DFT results

ecandrewsite (zinc metatitanate), Zn-site Ir (Ir_Zn), 1 in 14 by DD-r2SCANH => computed maximum gap around the Fermi energy 2.747 eV, computed occupied-unoccupied gap 0.000 eV, net spin magnetization integrated over the cell 1 μB, maximum site-projected spin moment 0.134 μB; vs expt.: undoped ZnTiO3 (R-3): band gap = 3.06 eV
MgGd3AlS7 (P63), neutral Gd vacancy, 24-atom cell by hybrid DFT (HSE06) => computed maximum gap around the Fermi energy 2.746 eV, computed occupied-unoccupied gap 0.000 eV
Hf2ZrTiS8 (No. 1), S-site As (As_S) (site 8 of 8), 1 in 16 by HSE06+D3(BJ) => computed maximum gap around the Fermi energy 0.650 eV, computed occupied-unoccupied gap 0.000 eV
M'-lutetium orthotantalate by HSEsol => computed maximum gap around the Fermi energy 5.581 eV, computed occupied-unoccupied gap 5.581 eV
Ruddlesden-Popper dibarium stannate (No. 139), Sn-site Ti (Ti_Sn), 1 in 5 by DFT-PBEsol => computed maximum gap around the Fermi energy 3.073 eV, computed occupied-unoccupied gap 3.073 eV
scrutinyite-type tin(IV) oxide, Sn-site Ti (Ti_Sn), 1 in 8 by hybrid DFT (HSE06) => computed maximum gap around the Fermi energy 3.745 eV, computed occupied-unoccupied gap 3.745 eV; vs expt.: SnO2 (Pbcn): band gap = 3.74 eV (film, optical transmission)
InGaAl2P4 (No. 160) by hybrid DFT (HSE06) => computed maximum gap around the Fermi energy 1.925 eV, computed occupied-unoccupied gap 1.925 eV
M-YTaO4 (C2/c), Sn substituting for Y, 1 in 4 by hybrid DFT (HSE06) (remark: doubtful: a missing or small moment may come from starting with too little spin, or none) => computed maximum gap around the Fermi energy 2.982 eV, computed occupied-unoccupied gap 0.000 eV, net spin magnetization integrated over the cell 0.000 μB, maximum site-projected spin moment 0.000 μB; vs expt.: undoped YTaO4 (C2/c): optical gap = 5.0 eV (single crystal, absorption edge from Tauc plots of polarized transmittance)
Ga2TeSe (No. 2), Ga-site Cd (Cd_Ga) (site 3 of 4), 1 in 16 by HSE06+D3(BJ) => computed maximum gap around the Fermi energy 0.702 eV, computed occupied-unoccupied gap 0.000 eV; vs expt.: GaTe0.5Se0.5 (alloy, monoclinic, C2/m): band gap = 1.8 eV (nanostructure, photoluminescence)
delta′-SrSiO3 (P21/c), H substituting for O (site 3 of 6), 1 in 24 by hybrid DFT (HSE06) => computed maximum gap around the Fermi energy 3.026 eV, computed occupied-unoccupied gap 2.610 eV, net spin magnetization integrated over the cell 1 μB, maximum site-projected spin moment 0.095 μB
In2Ga5P2As5 (No. 44) by PBE0 => computed maximum gap around the Fermi energy 1.799 eV, computed occupied-unoccupied gap 1.799 eV
Sr3SSe2 (No. 164), neutral vacancy on the S sublattice (V_S), 24-atom cell by mTASK => computed maximum gap around the Fermi energy 2.521 eV, computed occupied-unoccupied gap 1.631 eV